Simulation summary

At the GW (G₀W₀@PBE) level, wurtzite gallium(III) phosphide (P63mc, #186) shows a computed smallest direct gap of 2.016 eV. Measurements on GaP (P63mc) find a band gap of 2.19 eV (nanostructure, film, 10 K, photoluminescence excitation). At the rev-vdW-DF2 level, orthorhombic strontium zirconium oxide (Pnma, #62) (+0.75% uniaxial strain parallel to [010]) shows a computed smallest direct gap of 3.695 eV. According to GFN1-xTB (tight binding), WSSe (P-3m1, #164) has a computed smallest direct gap of 2.068 eV. Measurements on WSSe (alloy, P63/mmc) find an optical gap of 1.77 eV (1 layer, micro-photoluminescence peak). At the DFT (r2SCAN) level, GeSiO4 (Cmmm, #65) (+1.12% shear deformation between [001] and [100]) shows a computed smallest direct gap of 4.058 eV. According to hybrid DFT (HSE06), HfZrS2Se2 (Cm) (+1.5% uniaxial strain along [001]) has a computed smallest direct gap of 1.177 eV. According to r2SCANh, rock-salt scandium mononitride (Fm-3m, #225) ((001) biaxial strain, ε = +2.4%) has a computed smallest direct gap of 1.989 eV. When unstrained ScN (rock-salt, Fm-3m) is measured, the smallest direct gap is 2.1 eV. According to DFT-PBE, Zn4InGaO7 (P63/mmc, #194) ((0001) biaxial strain, ε = +2.4%) has a computed smallest direct gap of 0.953 eV. According to PBE+D3(BJ), cesium dibromochloride (P4/mmm, #123) has a computed smallest direct gap of 1.625 eV.